Computed values

Ca₂Ni₂O₅ (space group No. 123) (+1.2% (110) biaxial strain) was studied in hybrid DFT (HSE06), where its cell volume per atom equals 11.1 Å3/atom. Pt₅Ni₄Cu (space group No. 123) was studied in r2SCAN+rVV10, where its electronic density of states near the Fermi level (within about 0.2 eV) equals 0.871 states/eV per atom, its spin polarization ratio near the Fermi energy equals -56.19 % and its highest spin magnetic moment among all atomic sites equals 0.968 μB. Within DFT (LDA), TaNbCN (space group No. 166) is found to have an electronic density of states near the Fermi level (within about 0.2 eV) of 0.279 states/eV per atom. W3In (space group P4/mmm) was studied in r2SCAN+SOC, where its cell volume per atom equals 17.1 Å3/atom. Within GW (G0W0 from PBE), HfZrO4 (space group Pm) is found to have a calculated band-gap energy of 5.08 eV. Ir₂Ga₂Sn (space group No. 164) was studied in hybrid DFT (HSE06), where its calculated band-gap energy equals 0.00 eV. Within MACE-MPA-0 (machine-learned potential), HfNbCS (space group No. 164) is found to have a compression modulus of 186 GPa. Within PET-OMat-S (machine-learned potential), Cu2SnTe3 (space group Cc) (P1 order) is found to have a cell volume per atom of 29.4 Å3/atom. C₉H₅N (space group No. 2) (at a pressure of 1.5 GPa) was studied in r2SCAN+D3(BJ), where its cell volume per atom equals 9.7 Å3/atom. When C9H5N (P-1) at ambient pressure is measured, the volume is 11.28 Å³/atom (120 K, diffraction). CdHg₃Zn₃S₇ (space group No. 160) was studied in DFT (r2SCAN), where its calculated band-gap energy equals 0.67 eV. CsErO₂ (space group No. 166) was studied in DFT (PBEsol), where its highest spin magnetic moment among all atomic sites equals 2.853 μB. Sc₂Ni₉Ga (space group No. 123) (-1.2% (001) biaxial strain) was studied in HSEsol (remark: doubtful: the cells may be in different spin or electronic states, so their differences needn't come from the stated change), where its total magnetic moment per atom equals 0.23 Bohr magnetons per atom. Within MACE-MPA-0 (machine-learned potential), W3RuS4 (space group P-1) is found to have a min. optical phonon freq. at Γ (imag. as negative) of 71.32 cm⁻¹. MgCu₅S₅Se (space group No. 156) was studied in MS-PBEl, where its cell volume per atom equals 18.8 Å3/atom. Ga₂AlN₂As (space group No. 44) was studied in DFT (r2SCAN), where its electronic density of states near the Fermi level (within about 0.2 eV) equals 0.073 states/eV per atom. NiGe (space group No. 198) (uniaxial strain ∥ [111]: +1%) was studied in DFT (PBEsol), where its cell volume per atom equals 12.7 Å3/atom. As measured, unstrained NiGe (Pnma) has a volume of 13.40 Å³/atom (diffraction).